According to DFT-r2SCAN, UAsS (P4/nmm, no. 129) has a volume of 21.3 Å³/atom. In experiments on UAsS (P4/nmm), the volume is 20.18 Å³/atom (diffraction). At the DFT-PBEsol level, Ga4Zr3 (Immm, no. 71) ((001)-plane biaxial strain: -0.5%) shows a volume of 18.2 Å³/atom. According to DFT-PBEsol, Fe9Ge (C2/m, no. 12) has a volume of 11.2 Å³/atom. According to PET-OMat-S+D3(BJ) (machine-learned potential), AgSbS2 (silver antimony sulfide) (Pnma, no. 62) ((010)-plane biaxial strain: -0.5%) has a volume of 22.6 Å³/atom. In the lab, unstrained AgSbS2 (C2/c) shows a volume of 23.17 Å³/atom (diffraction). According to MACE-MPA-0 (machine-learned potential), TiZrMg4O8 (P-1, no. 2) has a volume of 12.8 Å³/atom. At the DFT-HSE06 level, AlPd2Nb (P4/mmm, no. 123) shows a volume of 15.0 Å³/atom. According to PET-OMat-S (machine-learned potential), Co4Fe4SiGe3 (Cc, no. 9) has a volume of 11.7 Å³/atom. At the SevenNet-0 (machine-learned potential) level, CuSi (P63/mmc, no. 194) shows a volume of 17.1 Å³/atom. According to DFT-r2SCAN, InCr6Si (Pm-3, no. 200) has a volume of 12.5 Å³/atom. According to DFT-PBEsol, CuAl2-type In2Ag has a volume of 21.8 Å³/atom. Experimentally, it has a volume of 22.17 Å³/atom (diffraction). At the DFT-r2SCAN level, HfTa4C3N (Cm) (+1% uniaxial strain along [100]) shows a volume of 12.4 Å³/atom. According to DFT-PBEsol, Bi2CoZr3Hf3 (P-62m, no. 189) ((0001)-plane biaxial strain: +1%) has a volume of 21.3 Å³/atom.